Within DFT-r2SCAN, Rh₃SnB (Pm3̄m) is found to have a calculated E_gap of 0.00 eV. CuFeO3 (C2/m) was studied in r2SCAN+U, where its calculated E_gap equals 0.32 eV. K₄ZnBi₂ (R3̄m) was studied in DFT-HSE06, where its calculated E_gap equals 1.01 eV. Within DFT-r2SCAN, AgSnF6 (P-1) is found to have a calculated E_gap of 1.01 eV. Within DFT-HSE06, Na3Y3(BO3)4 (P63mc) is found to have a calculated E_gap of 4.67 eV. Hf₂ZrCo₂Si₃ (Cmcm) was studied in DFT-r2SCAN, where its calculated E_gap equals 0.00 eV. Within r2SCAN+rVV10, Bi₇Ta₃O₁₈ (P1) is found to have a calculated E_gap of 2.95 eV. Within DFT-HSE06, EuGd3S4 (R-3m) is found to have a calculated E_gap of 0.00 eV. Within DFT-HSE06, YMoN₃ (Pna2₁) is found to have a calculated E_gap of 2.09 eV. Within DFT-r2SCAN, MgV₄S₈ (F4̄3m) is found to have a calculated E_gap of 0.73 eV. Nb5S4 (I4/m) was studied in DFT-r2SCAN, where its calculated E_gap equals 0.00 eV. Zn₃Al₂₄O₄₀ (Cm) was studied in DFT-r2SCAN, where its calculated E_gap equals 0.00 eV. Within DFT-HSE06, Cu₄Mo₅O₁₇ (P1̄) is found to have a calculated E_gap of 1.99 eV. Within HSE06+D3, GaAlAsP (R3m) is found to have a calculated E_gap of 2.05 eV. Within DFT-HSE06, Ge₃AsTe₆ (P2₁/m) is found to have a calculated E_gap of 0.00 eV. FeO (C2/c) was studied in DFT-HSE06, where its calculated E_gap equals 2.29 eV. Within DFT-HSE06, layered perovskite strontium orthotitanate is found to have a calculated E_gap of 3.57 eV. In experiments on it, the optical gap is 3.46 eV (from a Tauc plot for an indirect gap, at an unstated temperature, by diffuse reflectance, on a powder). LuAgTe₂ (P3m1) was studied in r2SCANh, where its calculated E_gap equals 1.95 eV. Within rev-vdW-DF2, Y2TeSe2 (Pnma) is found to have a calculated E_gap of 0.22 eV. Within HSE06 with spin-orbit coupling, Ca₄TiN₄ (P1̄) is found to have a calculated E_gap of 2.50 eV. Within G0W0 with spin-orbit coupling, Cd₂Sn₃O₈ (P4₃32) is found to have a calculated E_gap of 3.49 eV. Within DFT-HSE06, Sr5Si2P (I4/mcm) is found to have a calculated E_gap of 0.00 eV. HfTa₂AlC₂ (P6₃/mmc) was studied in DFT-r2SCAN, where its calculated E_gap equals 0.00 eV. Within DFT-HSE06, Bi₄As₂S₃ (P3̄m1) is found to have a calculated E_gap of 0.91 eV.